{"compound": "TaNbN2", "space_group": "P-6m2", "method": "PET-OMat-S (machine-learned potential)", "mean atomic volume [Å3/atom]": 11.0}
{"compound": "Sr2CuO2I2", "space_group": "#139", "method": "PBE+D3(BJ)", "mean atomic volume [Å3/atom]": 22.7}
{"compound": "BiMnO3", "space_group": "#161", "method": "PET-OMat-S (machine-learned potential)", "mean atomic volume [Å3/atom]": 12.9}
{"compound": "HfPt2Se3S2Te", "space_group": "#8", "method": "optB88-vdW", "mean atomic volume [Å3/atom]": 23.7}
{"compound": "TaSiC2", "space_group": "#186", "method": "MACE-MPA-0 (machine-learned potential)", "mean atomic volume [Å3/atom]": 12.5}
{"compound": "Nb3V3Ga2", "space_group": "R32", "method": "SevenNet-0 (machine-learned potential)", "mean atomic volume [Å3/atom]": 15.7}
{"compound": "Sn2S3Se", "space_group": "#11", "method": "PBEsol+D3(BJ)", "mean atomic volume [Å3/atom]": 21.9}
{"compound": "Ga2NAs", "space_group": "#160", "method": "PET-MAD-S 1.6 (machine-learned potential)", "mean atomic volume [Å3/atom]": 16.7}
{"compound": "YSc2Al2N5", "space_group": "#12", "method": "DFT (PBEsol)", "mean atomic volume [Å3/atom]": 10.9}
{"compound": "MgGeO3", "space_group": "#8", "method": "rigid-ion Morse (force field)", "mean atomic volume [Å3/atom]": 10.9, "observed": "MgGeO3 (C2/c): volume = 10.88 Å³/atom (293 K, diffraction)"}
{"compound": "Co4C", "space_group": "#221", "method": "DFT (PBE)", "mean atomic volume [Å3/atom]": 10.4}
{"compound": "VPtNi", "space_group": "#44", "method": "DFT (PBE)", "mean atomic volume [Å3/atom]": 13.1}
{"compound": "B1 InN", "method": "MACE-MPA-0 (machine-learned potential)", "mean atomic volume [Å3/atom]": 12.9, "observed": "InN (P63mc): volume = 15.39 Å³/atom (diffraction)"}
{"compound": "MoPt2-type VNi2", "method": "PET-OMat-S (machine-learned potential)", "mean atomic volume [Å3/atom]": 11.4, "observed": "volume = 11.57 Å³/atom (diffraction)"}
{"compound": "WMo3S8", "space_group": "#8", "method": "PET-OMat-S+D3(BJ) (machine-learned potential)", "mean atomic volume [Å3/atom]": 17.5}
{"compound": "LuOCl", "space_group": "#129", "method": "RPBE", "mean atomic volume [Å3/atom]": 20.3}
{"compound": "CsRbPdBr6", "space_group": "#216", "method": "PET-OMAD-S+D3(BJ) (machine-learned potential)", "mean atomic volume [Å3/atom]": 28.9}
{"compound": "defect chalcopyrite CdGa2S4", "method": "DFT (PBEsol)", "mean atomic volume [Å3/atom]": 22.1, "observed": "volume = 22.37 Å³/atom (diffraction)"}
{"compound": "NaFeO2", "space_group": "#166", "method": "PET-OMat-S (machine-learned potential)", "mean atomic volume [Å3/atom]": 11.0, "observed": "NaFeO2 (Pna21): volume = 13.60 Å³/atom (diffraction)"}
{"compound": "NbP", "space_group": "#109", "method": "PET-OMAD-S (machine-learned potential)", "mean atomic volume [Å3/atom]": 15.6}
{"compound": "Ni3Pt5GeSi3", "space_group": "#6", "method": "DFT (PBE)", "mean atomic volume [Å3/atom]": 14.3}
{"compound": "ZrTi7N4", "space_group": "#38", "method": "DFT (PBE)", "mean atomic volume [Å3/atom]": 12.9}
{"compound": "KScNb2O6", "space_group": "#123", "method": "DFT (PBE)", "mean atomic volume [Å3/atom]": 12.8}
{"compound": "Sr2ZrTiO6", "space_group": "I4/m", "method": "DFT (PBEsol)", "mean atomic volume [Å3/atom]": 12.7}